PbS4Sc2 (space group Pnma), (001) in-plane biaxial strain of +2.4%
functional: PBEsol
d_max from S to its first coordination shell: 2.666 Å
lattice strain perpendicular to the (001) planes: -1.977 %

Cs2I6Sn (space group Fm-3m)
functional: PBE+D3(BJ)
formation energy per atom: -1.3 eV per atom

In2Ga3P5 (space group R3m)
functional: LDA
directionally averaged hole effective mass (harmonic mean): 0.192 m₀

Ge3SnTe4 (space group P4/mmm)
functional: PET-OMAD-S (machine-learned potential)
cell volume per atom: 27 Å³ per atom

Mg4Pb4S7Se (space group Cm)
functional: PBEsol
average distance from the Mg site to its 4 nearest neighbors: 2.475 Å

LaLiO6Ta2 (space group P4/mmm)
functional: SevenNet-l3i5 (machine-learned potential)
cell volume per atom: 13 Å³ per atom

InO3Sc (space group R3c), keeping the ScBiO3 lattice
functional: WC
average electron effective mass: 0.36 m₀

FeO6Pb2Ta (space group P4/mmm)
functional: HSE06
remark: not the ground state
net spin moment: 0.5 μB/atom

B2 CoFe (space group Pm-3m)
functional: PBEsol
net spin moment: 2.2 μB/atom
observed: saturation moment per atom 2.4 μB (nearly complete atomic order)

BaNbO3 (space group P63/mmc)
functional: PBEsol
density of electronic states g(E) within roughly 0.4 eV on either side of the Fermi level: 0.221 states/eV per atom

Al2AsP (space group P3m1)
functional: HSE06@PBE
computed direct band gap: 2.990 eV

rocksalt InSb (space group Fm-3m)
functional: r2SCAN
cell volume per atom: 28 Å³ per atom
observed: InSb (F-43m): volume 33.85 Å³/atom (diffraction)

WReSe4 (space group P-6m2), at 1 GPa
functional: optB88-vdW
density of electronic states g(E) within roughly 0.2 eV on either side of the Fermi level: 0.573 states/eV per atom

AlMo2TaW4 (space group P4/mmm)
functional: MACE-MPA-0 (machine-learned potential)
G_VRH: 93.61 GPa
Hill Young's modulus EH: 253.3 GPa
single-crystal elastic constant C11: 422.8 GPa
single-crystal elastic constant C12: 227.3 GPa
single-crystal elastic constant C13: 222.7 GPa
single-crystal elastic constant C33: 396.0 GPa

O6PbSrTi2 (space group Fm-3m), keeping the SrCaTi2O6 lattice
functional: HSE06
computed energy gap: 3.1 eV
observed: Pb0.5Sr0.5TiO3 (alloy): optical gap 3.55 eV (film)

NiPdSi (space group F-43m)
functional: WC
density of electronic states g(E) within roughly 0.2 eV on either side of the Fermi level: 0.655 states/eV per atom
average Fermi velocity: 4.738 10⁵ m/s